DFT results

Task: estimate the MACE-MPA-0 (machine-learned potential) result for Ca2 Ga1 Pd1 Rh1 (Imm2, #44).
Answer: mean atomic volume 21.5 Å3/atom

Task: estimate the r²SCAN result for Cd3 Se2 Te3 Zn2 (R3m, #160).
Answer: mean atomic volume 29.9 Å3/atom

Task: estimate the PBEsol result for mercuric sulfide (HgS) (Pmmn, #59).
Answer: mean atomic volume 28.0 Å3/atom
In the lab, HgS (F-43m) shows a volume of 25.05 Å³/atom (diffraction).

Q: What does rVV10 give for Hf2 Pt1 Se6 (R-3, #148)?
A: The mean atomic volume is 24.9 Å3/atom.

Q: What does PBEsol give for Ni5GeSi (P4/mmm)?
A: The mean atomic volume is 11.4 Å3/atom.

Q: What does r²SCAN give for Mg6S5 (C2/m)?
A: The mean atomic volume is 18.5 Å3/atom.

Q: What does rigid-ion Morse (force field) give for Ca2Ti2SnO8 (C2/m)?
A: The mean atomic volume is 13.1 Å3/atom.

Task: estimate the PBEsol result for Ta2O5 (Cmmm) (started as P2/m).
Answer: mean atomic volume 13.8 Å3/atom
As measured, Ta2O5 (Pmmm) has a volume of 12.73 Å³/atom (diffraction).

Task: estimate the r²SCAN result for Ag2 Br6 Ca1 Pb1 (R3, #146).
Answer: mean atomic volume 30.9 Å3/atom

Q: What does PET-MAD-S 1.6 (machine-learned potential) give for Cu3 Pt1 Ta2 (R-3m, #166)?
A: The mean atomic volume is 14.2 Å3/atom.

Task: estimate the vdW-DF2 result for Mo3 Se4 Te2 (P-3m1, #164).
Answer: mean atomic volume 25.4 Å3/atom

Task: estimate the r²SCAN result for Cr1 Fe1 V4 (P4/mmm, #123).
Answer: mean atomic volume 12.2 Å3/atom

Task: estimate the TPSS result for Al5 Cr1 (P6<sub>3</sub>22, #182).
Answer: mean atomic volume 14.5 Å3/atom

Task: estimate the MS-B86bl result for IrCu (I41/amd).
Answer: mean atomic volume 12.8 Å3/atom

Task: estimate the PBEsol result for double perovskite Ba<sub>2</sub>ScNbO<sub>6</sub>.
Answer: mean atomic volume 13.7 Å3/atom

Q: What does r²SCAN+D3(BJ)-ATM give for beryllium peroxide (BeO<sub>2</sub>) (Pa-3, #205)?
A: The mean atomic volume is 6.5 Å3/atom.

Task: estimate the OFR2 result for Ag1 Nb1 Ni1 Ta1 (P4mm, #99).
Answer: mean atomic volume 15.7 Å3/atom

Task: estimate the LDA result for CaSn4 (I4/mmm).
Answer: mean atomic volume 28.9 Å3/atom

Q: What does r²SCAN+SOC give for Au1 Cu1 Zn2 (Pmmn, #59)?
A: The mean atomic volume is 14.0 Å3/atom.
Measurements on Au1 Cu1 Zn2 (Fm-3m) find a volume of 14.38 Å³/atom (diffraction).

Q: What does SG4 give for As4 Ge3 (I-43d, #220)?
A: The mean atomic volume is 21.1 Å3/atom.

Q: What does MACE-MPA-0 (machine-learned potential) give for B1 Pt3 Zr1 (Pm-3m, #221)?
A: The mean atomic volume is 15.8 Å3/atom.

Task: estimate the PBEsol result for CdGaF6 (R-3).
Answer: mean atomic volume 13.4 Å3/atom

Q: What does PET-OMAD-S (machine-learned potential) give for Cu1 Li1 S1 (P6<sub>3</sub>/mmc, #194)?
A: The mean atomic volume is 14.3 Å3/atom.

Task: estimate the r²SCAN result for La1 Na1 O4 V1 (P4/nmm, #129) (remark: not the ground state).
Answer: mean atomic volume 12.8 Å3/atom